L12 Fe3Pt: calculated and measured properties

Net moment
- calculated, v2-sregTM: 2.192 μB/atom
- calculated, TPSS: 2.151 μB/atom
- calculated, DFT-HSE06: 2.451 μB/atom
- calculated, RPBE: 2.145 μB/atom
- calculated, SCAN: 2.324 μB/atom
- calculated, DFT-r2SCAN: 2.339 μB/atom
- calculated, DFT-PBE: 2.128 μB/atom
- calculated, DFT-PBEsol: 2.036 μB/atom
- calculated, PBE0: 2.442 μB/atom
- calculated, revTPSS: 2.135 μB/atom
- calculated, LDA (VWN): 2.061 μB/atom
- calculated, DFT (LDA): 1.964 μB/atom
- calculated, AM05: 2.059 μB/atom
- calculated, r2SCAN+D4: 2.333 μB/atom
- experiment: 2.15 μB (saturation moment per atom)

Volume
- calculated, r2SCAN+D3: 12.97 Å³/atom
- calculated, PBE0: 13.47 Å³/atom
- calculated, DFT-PBE: 13.03 Å³/atom
- calculated, DFT-PBEsol: 12.39 Å³/atom
- calculated, OFR2: 12.61 Å³/atom
- calculated, mBEEF: 12.84 Å³/atom
- calculated, DFT (LDA): 11.28 Å³/atom
- calculated, MACE-MPA-0 (a learned potential that was trained on PBE), at its own relaxed structure and not DFT's: 13.09 Å³/atom
- calculated, TM: 12.61 Å³/atom
- calculated, SevenNet-l3i5 (machine-learned potential): 13.07 Å³/atom
- calculated, revPBE+D3: 12.55 Å³/atom
- calculated, optB88-vdW: 12.99 Å³/atom
- calculated, DFT-r2SCAN: 13.14 Å³/atom
- calculated, vdW-DF2: 14.09 Å³/atom
- experiment: 14.49 Å³/atom (diffraction)

Lattice constant a
- calculated, rev-vdW-DF2: 3.71 Å
- calculated, rVV10: 3.756 Å
- calculated, DFT-HSE06: 3.779 Å
- calculated, DFT-PBE: 3.736 Å
- calculated, DFT-r2SCAN: 3.745 Å
- calculated, HSEsol: 3.74 Å
- calculated, vdW-DF-cx: 3.689 Å
- calculated, revPBE+D3: 3.689 Å
- calculated, optB86b-vdW: 3.707 Å
- calculated, DFT (LDA): 3.56 Å
- calculated, r2SCAN+D4: 3.736 Å
- calculated, LAK: 3.813 Å
- calculated, PBE0: 3.777 Å
- calculated, DFT-PBEsol: 3.672 Å
- experiment: 3.73 Å (L1_2, ordered, below 850 C)
- experiment: 3.727 Å
- experiment: 3.72 Å
- experiment: 3.76 Å (cP4)